InRhSm (space group P-62m) was studied in r2SCAN, where its mean atomic volume equals 21.8 A^3/atom. Experiment gives it a volume of 21.57 Å³/atom (diffraction).
RbCa2As5 (space group Cmc21) was studied in r2SCAN+rVV10, where its mean atomic volume equals 25.7 A^3/atom.
Within r2SCAN, SrNi3Ge2 (space group P63/mmc) is found to have a mean atomic volume of 16.6 A^3/atom.
Within r2SCAN+rVV10, Mo32OS63 (space group P3m1) is found to have a mean atomic volume of 18.0 A^3/atom.
Within r2SCAN+rVV10, ScLa2Si2 (space group P4/mbm) is found to have a mean atomic volume of 25.4 A^3/atom.
Pt3PdCo2 (space group P4/mmm) was studied in r2SCAN, where its mean atomic volume equals 13.9 A^3/atom.
Sn5Ag6Dy3 (space group Immm) was studied in r2SCAN+rVV10, where its mean atomic volume equals 21.9 A^3/atom.
Within PBEsol, Hf5Sb3 (space group Pnma) is found to have a mean atomic volume of 21.4 A^3/atom.
Th4OsSe3 (space group P2/c) was studied in r2SCAN+rVV10, where its mean atomic volume equals 26.9 A^3/atom.
Within r2SCANh, VTi15Pb16O48 (space group I4/mmm) is found to have a mean atomic volume of 12.1 A^3/atom.
ordered MgTe0.8Se0.2 (space group P3m1) was studied in r2SCAN+rVV10, where its mean atomic volume equals 31.9 A^3/atom.
GaCuTeSe (space group Cc) was studied in r2SCAN, where its mean atomic volume equals 24.5 A^3/atom.
Within r2SCAN, MgNa2SiO4 (space group Pc) is found to have a mean atomic volume of 12.6 A^3/atom. As measured, MgNa2SiO4 (Pc) has a volume of 12.65 Å³/atom (diffraction).
CoGa2 (space group Fddd) was studied in r2SCAN, where its mean atomic volume equals 14.0 A^3/atom.
Within r2SCAN+rVV10, CrIn31Te16S32 (space group Cm) is found to have a mean atomic volume of 30.6 A^3/atom.
Within r2SCAN, Ir2Sm2Ge (space group Immm) is found to have a mean atomic volume of 20.8 A^3/atom.
Within r2SCAN+rVV10, PbLi2GeS4 (space group I-42m) is found to have a mean atomic volume of 20.6 A^3/atom.
Within r2SCAN+rVV10, SrCu (space group P63/mmc) is found to have a mean atomic volume of 30.6 A^3/atom.
Al8Cu4Th (space group I4/mmm) was studied in r2SCAN+rVV10, where its mean atomic volume equals 15.3 A^3/atom.
La3MgN (space group Pm-3m) was studied in r2SCAN, where its mean atomic volume equals 27.8 A^3/atom.
double perovskite NbLuBa2O6 was studied in r2SCAN, where its mean atomic volume equals 14.7 A^3/atom.
Within r2SCAN, BaNd2ZnO5 (space group I4/mcm) is found to have a mean atomic volume of 14.7 A^3/atom. Measurements on it find a volume of 14.72 Å³/atom (diffraction).
Within r2SCANh, ordered ZnSn1.875Si0.125O5 (space group Cm) is found to have a mean atomic volume of 12.7 A^3/atom.
GaAg2TlSe4 (space group I-4) was studied in r2SCAN, where its mean atomic volume equals 27.0 A^3/atom.